Pd5TlGe [No. 123]
functional: r2SCAN
heat of formation: -0.37 eV per atom

GeBrF [No. 33]
functional: r2SCAN
remark: without LO-TO splitting
top zone-centre optical mode: 424 1/cm

Zn3Sn4O7 [Cmc21], (100) surface
functional: r2SCAN
surface formation energy: 0.07 J m-2

MgAgSb [I-4c2]
functional: r2SCAN+rVV10
shear modulus G: 21 GPa
Young's modulus: 58 GPa
experiment: MgAgSb (I-4c2): Young's modulus 55 GPa (polycrystal, nanostructure, indentation)

CuO [P42/m], temperature: 300, grain: 50
functional: Boltzmann equation in PET-OMat, on a structure that the potential relaxed and DFT didn't
phonon ⟨Γ/ω⟩ at room temperature (MLIP, BTE): 1.84 %
relative weight of the Wigner coherence term in κ_lat at room temperature (BTE with an ML interatomic potential): 5.06 %
Γ_4ph/Γ_total of heat-carrying modes (300 K, BTE, ML potential): 5.0 %
phonon mean free path at 50% cumulative lattice thermal conductivity at room temperature (BTE, machine-learning potential): 31.9 nm

AuMo3Te3 [P63/m]
functional: r2SCAN+rVV10
density ρ: 8.17 g cm⁻³
formation energy with respect to competing phases: 112 meV atom⁻¹
crystal binding energy relative to isolated atoms: 4.30 eV per atom

ScZrCoNiAs2 [No. 160], gap: HSE06, wavelength: 365, period: 100, width: 30, height: 150
functional: an index that was given by hand
remark: a lower bound, with an index that was given by hand
365 nm extinction ratio as a wire-grid polarizer: 67.6 dB

ZnGaAsS [No. 160], (11-20) surface
functional: r2SCAN+rVV10
VBM depth below vacuum: 5.54 eV

ScRu2Ge2 [I4/mmm]
functional: r2SCAN
ω_max(Γ) without LO-TO splitting: 305 1/cm
wavenumber of the softest optical phonon: 83 1/cm
vibrational frequency of scandium moving in phase with its own copies: 104 1/cm

LaZrN2 [No. 166]
functional: r2SCAN
reflectance difference between polarizations at 633 nm: 4 points
avg. imaginary dielectric constant from band-to-band transitions (800–2500 nm): 7.9
mean absorption cross section per unit volume of a small sphere in water at wavelengths from 700 to 1350 nm: 20.5 μm² per μm³
mean absorption cross section per unit volume of a small sphere in water at wavelengths from 400 to 700 nm: 20.6 μm² per μm³

CaAs2O6 [No. 162]
functional: HSE06
calculated lowest direct bandgap: 6.01 eV

Sm3O3(AsO4) [No. 14]
functional: r2SCAN
density ρ: 6.69 g cm⁻³
formation energy with respect to competing phases: 24 meV atom⁻¹

Zn4BeO5 [No. 4]
functional: r2SCAN
heat of formation: -1.89 eV per atom

TiOsIr2 [No. 123], (1 1 0) surface
functional: r2SCAN
E_vac − EF: 4.52 eV

Mg2RhPdIn2 [No. 115]
functional: r2SCAN
density ρ: 6.53 g cm⁻³
formation energy with respect to competing phases: 15 meV atom⁻¹
crystal binding energy relative to isolated atoms: 3.48 eV per atom
electronic density of states at the Fermi level N(EF): 0.38 per eV per atom

Pb3MgSeS3 [No. 217]
functional: r2SCAN+rVV10
total magnetic moment per atom: 0.00 μB per atom